Calculated properties

formula  space group  system  experiment  theory  remark  result
RbLiCrO4  P31c  hydrogen dopant on an oxygen site (5-fold site), substituted fraction x = 1/24  -  HSE  doubtful  theoretical widest gap near the Fermi level 2.338 eV
Sc2GaAl3N6  P3m1  arsenic dopant on a nitrogen site (site 5 of 6), substituted fraction x = 1/24  -  GGA-PBEsol  -  theoretical widest gap near the Fermi level 0.212 eV; theoretical gap between filled and empty levels 0.212 eV
SrLa2O4  Fd-3m  Hf substituting for La, 1 in 8  -  GGA-PBEsol  doubtful: the moment doesn't fit the electron count, so bands are partly filled on this k-mesh  theoretical widest gap near the Fermi level 3.197 eV; theoretical gap between filled and empty levels 0.000 eV
alpha-magnesium sesquicarbide  -  nickel dopant on a magnesium site, 25% Ni doping  -  TPSS  -  theoretical widest gap near the Fermi level 0.758 eV; theoretical gap between filled and empty levels 0.000 eV
ScGa3Al2N6  R3  -  -  HSE  -  theoretical widest gap near the Fermi level 3.977 eV; theoretical gap between filled and empty levels 3.977 eV
Mg3Cd2HgTe6  P3m1  neutral antisite cadmium on the magnesium sublattice (site 3 of 3), 48-atom simulation cell  -  RS-DDH  -  theoretical widest gap near the Fermi level 1.432 eV; theoretical gap between filled and empty levels 1.432 eV
monoclinic Cu2SiS3  -  chromium dopant on a copper site (site 1 of 2), 25% Cr doping  undoped Cu2SiS3 (Cc): band gap 2.56 eV (powder)  HSE  -  theoretical widest gap near the Fermi level 1.402 eV; theoretical gap between filled and empty levels 1.402 eV; net spin moment of the cell 5 μB; largest spin moment on one atom 4.006 μB
zinc-blende CdTe  F-43m  Fe substituting for Cd, 1 in 16  undoped CdTe (zinc blende, F-43m): band gap 1.5 eV  r²SCAN  -  theoretical widest gap near the Fermi level 0.554 eV; theoretical gap between filled and empty levels 0.000 eV
ordered Mg0.25Zn0.75S  Cm  mercury dopant on a zinc site (site 1 of 3), substituted fraction x = 1/12  Mg0.25Zn0.75S (alloy, P63mc): band gap 3.95 eV (film, 300 K, optical transmission)  r²SCAN  -  theoretical widest gap near the Fermi level 2.483 eV; theoretical gap between filled and empty levels 2.483 eV
Fr5RbH2Cl4  Cm  close dopant pair  -  HSE  -  theoretical widest gap near the Fermi level 3.631 eV; theoretical gap between filled and empty levels 3.631 eV; interaction energy of the pair (negative for attraction) -0.018 eV
Rb2CoS2  Ibam  Sr substituting for Rb, 1 in 12  -  HSE12  not the ground state  theoretical widest gap near the Fermi level 2.230 eV; theoretical gap between filled and empty levels 2.230 eV; net spin moment of the cell 17 μB; largest spin moment on one atom 2.643 μB
rhombohedral cadmium metastannate  -  iron dopant on a tin site, substituted fraction x = 1/8  undoped CdSnO3 (ilmenite, R-3): band gap 3.07 eV  DD-RSH-CAM  doubtful  theoretical widest gap near the Fermi level 2.268 eV
ordered PbSn4Se2.5Te2.5  P1  neutral antisite tin on the lead sublattice (next to 6 Se), 40-atom simulation cell  -  HSE  -  theoretical widest gap near the Fermi level 0.309 eV; theoretical gap between filled and empty levels 0.309 eV
ordered Y3Sc0.5Ga0.5N4  P2/m  -  -  HSE  -  theoretical widest gap near the Fermi level 1.287 eV; theoretical gap between filled and empty levels 1.287 eV
Ga7Te10  R32  Ge substituting for Te (site 1 of 5), 1 in 20  -  HSE  -  theoretical widest gap near the Fermi level 0.930 eV; theoretical gap between filled and empty levels 0.548 eV
chalcopyrite CuBSe2  -  zinc dopant on a copper site, substituted fraction x = 1/10  -  r²SCAN  -  theoretical widest gap near the Fermi level 1.668 eV; theoretical gap between filled and empty levels 0.000 eV
AcOH  F-43m  As substituting for O, 1 in 8  -  PBEsol+SOC  -  theoretical widest gap near the Fermi level 1.953 eV; theoretical gap between filled and empty levels 0.000 eV
ordered Sc0.375In0.125Al0.5N  Pm  -  -  DD-RSH-CAM  -  theoretical widest gap near the Fermi level 4.434 eV; theoretical gap between filled and empty levels 4.434 eV
Ba4GaTaO8  Cmmm  sulfur dopant on an oxygen site (next to 1 Ga and 1 Ta), substituted fraction x = 1/24  -  PBE0  -  theoretical widest gap near the Fermi level 5.117 eV; theoretical gap between filled and empty levels 5.117 eV
In7AlPAs7  Pmm2  -  -  r²SCAN  -  theoretical widest gap near the Fermi level 0.456 eV; theoretical gap between filled and empty levels 0.456 eV
Sc2MnS4  C2/m  -  Sc2MnS4 (cubic spinel, Fd-3m): ordered moment 5.27 μB (single crystal, for Mn, 1.38 K, single-crystal neutron diffraction refinement)  HSE  -  theoretical widest gap near the Fermi level 2.143 eV; theoretical gap between filled and empty levels 2.143 eV; largest spin moment on one atom 4.513 μB
ZrS2I2  -  isolated sheet  -  r2SCAN+D3(BJ)  -  theoretical widest gap near the Fermi level 1.798 eV; theoretical gap between filled and empty levels 1.798 eV
gadolinium aluminate perovskite  Pnma  -  optical gap 7.08 eV (host exciton energy), ordered moment 6.1 μB (for Gd, below 0.83 of the Néel temperature, neutron diffraction)  HSE  -  theoretical widest gap near the Fermi level 6.810 eV; theoretical gap between filled and empty levels 6.810 eV; largest spin moment on one atom 6.847 μB
Cs2Li2ThSe4  C2/m  -  -  DD-r2SCANH  -  theoretical widest gap near the Fermi level 3.547 eV; theoretical gap between filled and empty levels 3.547 eV
Al2Ti2GeO9  C2/m  -  -  r2SCAN+rVV10  -  theoretical widest gap near the Fermi level 2.619 eV; theoretical gap between filled and empty levels 2.619 eV
Sc2PbZrO6  R3  -  -  HSE  -  theoretical widest gap near the Fermi level 4.363 eV; theoretical gap between filled and empty levels 4.363 eV
La3CuSnS7  P63  -  -  r2SCAN+SOC  -  theoretical widest gap near the Fermi level 2.095 eV; theoretical gap between filled and empty levels 2.095 eV
HgCoC4N4Se4  I-4  boron dopant on a carbon site, 12.5% B doping  -  Hartree-Fock  doubtful  theoretical widest gap near the Fermi level 9.198 eV
ordered Cd0.6Hg0.4S0.2Te0.8  R3m  aluminum dopant on a mercury site (next to 4 Te), substituted fraction x = 1/8  -  HSE  -  theoretical widest gap near the Fermi level 0.495 eV; theoretical gap between filled and empty levels 0.000 eV
CaV2O6  C2/m  -  -  TPSSh  -  theoretical widest gap near the Fermi level 3.903 eV; theoretical gap between filled and empty levels 3.903 eV
ordered Mg0.75Zn0.25O  Imm2  mercury dopant on a zinc site, substituted fraction x = 1/8  -  r²SCAN  -  theoretical widest gap near the Fermi level 2.498 eV; theoretical gap between filled and empty levels 2.498 eV
ordered inverse spinel zinc orthotitanate  -  tantalum dopant on a titanium site, substituted fraction x = 1/4  undoped Zn2TiO4 (cubic inverse spinel, Fd-3m): optical gap 3.56 eV (direct Tauc plot, phase assigned within multiphase powder, diffuse reflectance Tauc plot)  HSE  -  theoretical widest gap near the Fermi level 2.942 eV; theoretical gap between filled and empty levels 0.890 eV; net spin moment of the cell 1 μB; largest spin moment on one atom 0.650 μB